Computed values

rev-vdW-DF2 gives CdSiCl6 (R3) a computed smallest direct gap of 3.586 eV.

PBEsol predicts that a slab model of the (001) surface of LuN (lutetium(III) nitride) (ca. 10 Å thick, outermost lutetium exchanged for scandium) (remark: doubtful: the gap is so narrow that the bands may be crossed or inverted) has a computed smallest direct gap of 0.033 eV.

revPBE predicts that a free-standing 2D crystal of trigonal PtSSe (P-3m1) (1L nanosheet) has a computed smallest direct gap of 1.684 eV.

In the lab, bulk CdSe (sphalerite, F-43m) shows a band gap of 1.7 eV (300 K, direct). HSE06 gives a (110)-oriented surface of zinc blende cadmium(II) selenide (8.7 Å thick film) a computed smallest direct gap of 2.231 eV.

In experiments on bulk YNbO4 (C2/c), the optical gap is 4.3 eV (luminescence excitation spectrum). HSE06@PBE predicts that a (001)-oriented surface of monoclinic YNbO$_4$ (yttrium orthoniobate) (P2/c) (10.5 Å thick film) has a computed smallest direct gap of 5.612 eV.

HSE06 predicts that a (10-10)-oriented surface of trigonal Sc$_2$InN$_3$ (P-3m1) (11.3 Å thick film) has a computed smallest direct gap of 0.943 eV.

r2SCAN predicts that a sheet of MgBrI (P3m1) (2 layers) has a computed smallest direct gap of 4.128 eV.

As measured, bulk LiGaSe2 (I-42d) has a band gap of 3.4 eV (powder, optical band gap). HSE06@PBE gives the (110) surface of LiGaSe2 (I-42d) (6.2 Å film) a computed smallest direct gap of 3.358 eV.